crystal & space group & system & functional & remark & result & experiment \\
\hline
Ga$_{2}$CdHf & P4/mmm, no. 123 & - & optB88-vdW & - & lowest optical phonon at the zone centre (negative if imaginary) 98.28 cm⁻¹ & - \\
ordered AgAlSeTe$_{0.5}$S$_{0.5}$ & P1, no. 1 & at 2 GPa & hybrid DFT (HSE06) & - & calculated smallest direct gap 2.421 eV & - \\
HgZnC4N4S4 & I-4 & - & optB88-vdW & doubtful: it relaxed to a cell whose proportions differ from the given one's by over 8% & volume 18.9 Å³ per atom & volume = 19.51 Å³/atom (293 K, diffraction) \\
Ni$_{3}$ScB$_{2}$ & P6/mmm, no. 191 & - & DFT (PBEsol) & - & volume 10.2 Å³ per atom & - \\
wurtzite ZnO & P63mc & -0.5% uniaxial strain along [1-100] & DFT (PBEsol) & without LO-TO splitting & highest zone-center phonon 532 cm⁻¹ & unstrained ZnO (P63mc): highest zone-centre phonon = 551.7 cm⁻¹ (single crystal, 10 K, inelastic neutron scattering) \\
PbLi$_{2}$GeCl$_{6}$ & R3, no. 146 & - & DFT (PBEsol) & - & lowest optical phonon at the zone centre (negative if imaginary) 59.39 cm⁻¹; mean electronic relative permittivity 4.096; long-wavelength refractive index (mean over directions) 2.024; birefringence (extraordinary less ordinary index) -0.011 & - \\
AuPd$_{2}$RhMg$_{4}$ & R-3m, no. 166 & +1% uniaxial strain along [0001] & DFT (PBEsol) & - & volume 15.7 Å³ per atom & - \\
AgAcOSe & P4/nmm, no. 129 & - & DFT (r2SCAN) & - & formation energy -2.22 eV per atom & - \\
CdSr$_{2}$S$_{3}$ & Immm, no. 71 & - & DFT (r2SCAN) & doubtful & hole mass (harmonic mean over directions) 0.696 m_e & - \\
AlGa$_{2}$In$_{3}$Sb$_{6}$ & C222, no. 21 & - & DFT (PBEsol) & - & formation energy -0.09 eV per atom & - \\
Heusler FeCo2Ge & Fm-3m & +1.6% uniaxial strain along [111] & HISS & - & density of states within about 0.2 eV of the Fermi level 0.121 states/eV per atom; spin polarisation near the Fermi level 78.81 %; largest spin moment on one atom 3.363 μB; energy relative to the unstrained cell 2.953 meV/atom; uniaxial stress, positive in tension 5.013 GPa & - \\
ordered CuZn$_{0.5}$Cd$_{0.5}$VO$_{4}$ & C2/m, no. 12 & +1.5% biaxial strain in the (001) plane & DFT (PBEsol) & - & lowest optical phonon at the zone centre (negative if imaginary) 42.27 cm⁻¹; mean electronic relative permittivity 6.506; long-wavelength refractive index (mean over directions) 2.551 & - \\
ordered PtIn$_{0.25}$Ga$_{0.75}$Ge & P-43m, no. 215 & - & DFT (PBEsol) & - & formation energy -0.47 eV per atom & - \\
GaGeO$_{3}$ & P-31m, no. 162 & - & DFT (r2SCAN) & - & electron effective mass 0.28 electron masses & - \\
TlCuSe$_{2}$ & P-4m2, no. 115 & - & LAK & doubtful: it includes the strain energy of another functional's geometry & formation energy -0.27 eV per atom & TlCuSe2 (I-42d): formation enthalpy = -97.2 kJ/mol, or -0.252 eV/atom (298 K, EMF) \\
PbK$_{2}$GeBr$_{6}$ & R3, no. 146 & at 6 GPa & PET-MAD-S 1.6 (machine-learned potential) & without LO-TO splitting & highest zone-center phonon 207 cm⁻¹ & - \\
LaLuTa2O8 & C2 & - & DFT (r2SCAN) & doubtful & electron effective mass 1.56 electron masses & - \\
VCsOBrCl$_{3}$ & P1, no. 1 & - & hybrid DFT (HSE06) & - & volume 31.8 Å³ per atom & - \\
ordered In$_{0.75}$Al$_{0.25}$Sb$_{0.25}$P$_{0.75}$ & Pmm2, no. 25 & - & hybrid DFT (HSE06) & - & calculated smallest direct gap 1.202 eV & - \\
Tl$_{3}$FBr$_{2}$ & Immm, no. 71 & - & DFT (LDA) & - & volume 27.7 Å³ per atom & - \\
Mg$_{3}$S$_{2}$Se & Immm, no. 71 & - & DFT (PBEsol) & - & density 3.265 g/cm³; mean distance to the nearest neighbour 2.594 Å; lattice constant a 3.723 Å; lattice constant b 5.277 Å; lattice constant c 11.18 Å; mean distance from the Mg site to its 6 nearest neighbours 2.637 Å & - \\
VNi & P21/m & +1.6% uniaxial strain along [010] & r2SCAN+rVV10 & - & volume 11.6 Å³ per atom & - \\
GaInCdSe$_{2}$Te$_{2}$ & C2, no. 5 & - & DFT (LDA) & - & formation energy -0.41 eV per atom & - \\
Al$_{3}$In$_{3}$N$_{5}$As & P3m1, no. 156 & - & DFT (PBEsol) & - & formation energy -0.49 eV per atom & - \\
ordered Ge$_{0.625}$Si$_{0.375}$ & R3m, no. 160 & - & Tersoff (force field) & - & lowest optical phonon at the zone centre (negative if imaginary) 79.32 cm⁻¹ & - \\
SnLiCsBr$_{4}$Cl$_{2}$ & C2, no. 5 & - & DFT (r2SCAN) & - & static dielectric constant 6.3 & - \\
Mo$_{4}$Ta$_{3}$ & R-3m, no. 166 & - & DFT (PBEsol) & without LO-TO splitting & highest zone-center phonon 242 cm⁻¹ & - \\
In$_{2}$SrBa$_{2}$AsP$_{3}$ & Cm, no. 8 & - & PET-MAD-S 1.6 (machine-learned potential) & - & transverse speed of sound in a polycrystal 2.199 km/s; elastic Debye temperature 237.7 K & - \\
Zn2SiO4 & I-42m & - & AM05+U & - & volume 11.6 Å³ per atom & Zn2SiO4 (R-3): volume = 12.42 Å³/atom (diffraction) \\
Pb$_{2}$BaS$_{3}$ & Immm, no. 71 & - & optPBE-vdW & doubtful & hole mass (harmonic mean over directions) 0.370 m_e & - \\
Sr$_{2}$CN$_{2}$O & R-3m, no. 166 & - & DFT (r2SCAN) & - & formation energy -1.67 eV per atom & - \\
GaB$_{4}$As$_{3}$PSb & P1, no. 1 & - & DFT (LDA) & doubtful & electron effective mass 0.30 electron masses & - \\